DFT results

Crystal	Symmetry	Case	Method	Remark	Result	experiment
MnGeS$_{3}$	P-1, no. 2	-	r²SCAN+rVV10	-	calculated E$_{g}$ (direct) 1.69 eV	-
GeN	P6$_{3}$/mmc, no. 194	-	r²SCAN	-	calculated E$_{g}$ (direct) 1.29 eV	-
scheelite dysprosium vanadate	-	-	HSE	4f levels left out	calculated E$_{g}$ (direct) 4.36 eV	DyVO4 (I41/amd): band gap 3.65 eV (powder, diffuse reflectance)
Bi$_{2}$O$_{3}$ (bismuth trioxide)	P4$_{2}$, no. 77	-	r²SCANh	-	calculated E$_{g}$ (direct) 4.18 eV; ρ 6.90 g/cm³; energy above the convex hull of competing phases 105 meV/atom	Bi2O3 (α (bismite), P21/c): density 9.37 g/cm³ (calculated from unit cell, X-ray density); Bi2O3 (β, tetragonal, P-421c): band gap 2.58 eV
RbNiO$_{2}$	I-42d, no. 122	-	HSE	-	calculated E$_{g}$ (direct) 3.27 eV	-
MgNi$_{2}$GeO$_{5}$	Imma, no. 74	-	r²SCAN+U	-	calculated E$_{g}$ (direct) 2.79 eV	-
LiGaS2	I-42d	-	r²SCANh	-	calculated E$_{g}$ (direct) 4.30 eV; calculated band gap with SOC 4.29 eV; ρ 2.93 g/cm³; energy above the convex hull of competing phases -105 meV/atom	LiGaS2 (Pna21): band gap 3.93 eV (300 K, optical absorption), optical gap 4.02 eV (at 80 K, from a Tauc plot of absorption, on a single crystal), density 2.94 g/cm³ (calculated X-ray density)
ZnPt3O4	Cmmm	-	HSE	-	calculated E$_{g}$ (direct) 0.86 eV	-
TiTaBO6	P-421m	-	HSE	-	calculated E$_{g}$ (direct) 3.60 eV; calculated band gap with SOC 3.39 eV	-
Ac$_{2}$NI$_{3}$	C2/m, no. 12	-	HSE	-	calculated E$_{g}$ (direct) 2.42 eV	-
ordered Mg$_{0.25}$Hg$_{0.75}$Te	P-43m, no. 215	-	HSE	-	calculated E$_{g}$ (direct) 0.77 eV; calculated band gap with SOC 0.47 eV	-
Li$_{3}$SrCuS$_{3}$	R3m, no. 160	-	HSE	-	calculated E$_{g}$ (direct) 3.16 eV	-
ordered GaAs$_{0.8}$P$_{0.2}$	R3m, no. 160	-	r²SCAN+rVV10	-	calculated E$_{g}$ (direct) 1.21 eV	GaAs0.8P0.2 (alloy, F-43m): band gap 1.65 eV (300 K, direct, electroreflectance)
GeS$_{2}$ (germanium(IV) sulfide)	P-42c, no. 112	-	HSE	-	calculated E$_{g}$ (direct) 3.93 eV; ρ 1.55 g/cm³; energy above the convex hull of competing phases 23 meV/atom	GeS2 (orthorhombic, Fdd2): density 2.94 g/cm³ (single crystal)
CaPtW$_{3}$O$_{12}$	R-3, no. 148	-	HSE	-	calculated E$_{g}$ (direct) 3.86 eV; calculated band gap with SOC 3.66 eV	-
orthorhombic barium metasilicate	-	-	HSE	-	calculated E$_{g}$ (direct) 6.50 eV	-
Ag2HfTiO5	P-1	-	r²SCAN	-	calculated E$_{g}$ (direct) 2.41 eV	-
Mg$_{3}$IrO$_{6}$	Ia-3, no. 206	-	HSE	-	calculated E$_{g}$ (direct) 1.94 eV	-
Zn$_{2}$GaMoO$_{5}$	P3m1, no. 156	-	r²SCAN+U	-	calculated E$_{g}$ (direct) 1.51 eV	-
BaMnSbSe$_{4}$	Pnnm, no. 58	-	r²SCAN	-	calculated E$_{g}$ (direct) 1.53 eV	-
MnFeO$_{2}$(OH)	Pbca, no. 61	-	r²SCAN+U+rVV10	-	calculated E$_{g}$ (direct) 1.13 eV	-
K8SrMgW4ReO20(AsO4)	P1	no spin	HSE	-	calculated E$_{g}$ (direct) 4.21 eV; ρ 3.88 g/cm³	-
DyF6K3	P6_3/mmc	-	HSE	4f levels left out	calculated E$_{g}$ (direct) 6.19 eV; calculated band gap with SOC 6.19 eV	-
SiNI	Pca2$_{1}$, no. 29	-	HSE	-	calculated E$_{g}$ (direct) 3.50 eV	-
MgNb$_{2}$N$_{4}$	Fd-3m, no. 227	-	HSE	-	calculated E$_{g}$ (direct) 0.86 eV	-
Ag$_{3}$ScZrTe$_{5}$	P2$_{1}$/m, no. 11	-	r²SCAN+rVV10	-	calculated E$_{g}$ (direct) 0.20 eV	-
Ga$_{2}$V$_{2}$S$_{5}$	P-3m1, no. 164	-	HSE	-	calculated E$_{g}$ (direct) 1.62 eV	-
CdAl$_{2}$SnAs$_{4}$	I-4, no. 82	-	HSE	-	calculated E$_{g}$ (direct) 1.21 eV	-
AuGaSe2	C2	-	HSE	-	calculated E$_{g}$ (direct) 2.61 eV	-
Lu$_{3}$RhO$_{6}$	R-3, no. 148	-	HSE	-	calculated E$_{g}$ (direct) 3.90 eV; calculated band gap with SOC 3.89 eV	-
AgSbTeS	Pnma	-	HSE	-	calculated E$_{g}$ (direct) 0.93 eV; calculated band gap with SOC 0.77 eV	-
Cs$_{2}$TlMnBr$_{3}$Cl$_{3}$	I4/mmm, no. 139	-	HSE	-	calculated E$_{g}$ (direct) 1.58 eV; ρ 4.23 g/cm³; energy above the convex hull of competing phases 55 meV/atom	-